Simulation summary

The V_{Ga}⁰ defect in Al₂GaInN₄ (Pmm2) (32-atom host supercell) was studied in DFT-PBEsol, where its average outward displacement of the defect's nearest neighbors equals 0.184 Å and its largest displacement of a host atom equals 0.229 Å.

The V_{Te}⁰ defect in In₄SSe₂Te (R3m) (32-atom supercell, elemental reference states) was studied in MACE-MPA-0 (machine-learned potential) (remark: doubtful: it includes the strain energy of another functional's geometry), where its ΔEf equals 1.29 eV.

The Te_{S}⁰ defect in Cd₄SSeTe₂ (R3m) (32-atom supercell, elemental reference states) was studied in DFT-PBEsol, where its ΔEf equals 0.38 eV.

Within DFT (LDA), the (10-10) surface plane of HgS (P6₃mc) (7.2 Å thick layer) is found to have an ionization potential of 5.15 eV. Experiment gives HgS (phase not stated) an ionisation energy of 5.9 eV (photoelectric threshold).

The (11-20) surface plane of AlIn₂P₃ (P3m1) (8.2 Å thick layer) was studied in PBEsol+D3, where its electron affinity χ equals 3.95 eV.

The Siᵢ⁰ defect in GeSi₇ (Amm2) (32-atom cell, Si-rich growth conditions) was studied in DFT (LDA) (remark: doubtful: it includes the strain energy of another functional's geometry), where its ΔEf equals 3.05 eV.

A (001) surface slab of Al₂Ti (thickness: approx. 12 Å) was studied in WC, where its work function φ equals 4.32 eV.

The (010) surface plane of GeN₄Si₂ (P2₁/m) (7.4 Å thick layer) was studied in PBE0@PBE, where its theoretical energy gap equals 3.09 eV.

The (010) surface of HfZr3O8 (Immm) (6.9 Å film) was studied in DFT-r2SCAN, where its ionization potential equals 7.66 eV.

The Ga_{Sb}⁰ defect (next to 3 Ga and 1 In) in Ga₂InPSb₂ (P3m1) (24-atom host supercell) was studied in WC, where its density of electronic states g(E) within roughly 0.4 eV on either side of the Fermi level equals 0.229 states/eV per atom.

A 2D sheet of Bi₆S₅Se₃Te was studied in DFT-PBE, where its ionization potential equals 5.99 eV.

Within HSE06@PBE, the (11-20) surface plane of CCaFKO₃ (P-6m2) (12.9 Å thick layer) is found to have an electron affinity χ of 1.48 eV.

A sheet of 6R-TaSe2 (R3m) (4 layers) was studied in DFT-PBE (remark: doubtful), where its work function φ equals 5.37 eV. Experiment gives TaSe2 (P63/mmc) a work function of 5.5 eV (film, 4 layers, in-situ ultraviolet photoemission).

The (010) surface plane of NbO₇ScY₂ (Cm) (14.4 Å thick layer) was studied in DFT-PBE, where its mean distance to the closest neighbouring atom equals 1.965 Å, its slab thickness d between the centres of the outermost atoms equals 13.02 Å and its shortest interatomic contact equals 1.820 Å.

A sheet of SnSO4 (Pnma) (1 layer) was studied in rev-vdW-DF2, where its mean distance to the closest neighbouring atom equals 1.605 Å, its z_max − z_min of the atomic positions equals 4.988 Å, its unit-cell parameter a equals 5.401 Å and its unit cell dimension b equals 7.615 Å.

The (10-10) surface plane of C₃Ta₂V (P-3m1) (10.8 Å thick layer) was studied in DFT-PBE, where its surface energy per unit area equals 3.25 J/m².

Within DFT-PBE, the Seᵢ⁰ defect in Se₄Ti₅ (I4/m) (27-atom host supercell) is found to have a density of electronic states g(E) within roughly 0.4 eV on either side of the Fermi level of 0.737 states/eV per atom.

Within EAM (force field), the (11-20) surface of hcp Ni (P63/mmc) (3.7 Å film) is found to have a surface energy per unit area of 2.06 J/m². Experimentally, Ni (Fm-3m) has a mean surface energy of 2.28 J/m² (solid-vapor surface).

The As_{O} defect in GeN₂OSi (P2₁) (with 16.7% arsenic) was studied in DFT-PBEsol, where its net spin magnetization integrated over the cell equals 1 μB and its largest on-site spin moment equals 0.369 μB.

Within DFT-r2SCAN, AgSbSeTe (I-4m2) is found to have a density of electronic states g(E) within roughly 0.4 eV on either side of the Fermi level of 0.367 states/eV per atom.

Within DFT-PBE, W substituting for Ti in HfZrTiN3 (P3m1) (1 in 4) is found to have a ΔE_sub of 3.34 eV.

The La_{Y} defect in H₃O₃Y (P6₃) (1 out of 4) was studied in DFT-PBEsol, where its theoretical widest gap in the density of states around EF equals 3.957 eV and its theoretical electronic gap between occupied and empty levels equals 3.957 eV.

Within DFT-PBEsol, CaMg5W2O12 (P-1) is found to have a formation enthalpy of -2.61 eV atom⁻¹.

A 2D sheet of Sb₂SnTe₄ (R-3m) (2 ML) was studied in DFT-HSE06, where its ionization potential equals 4.91 eV.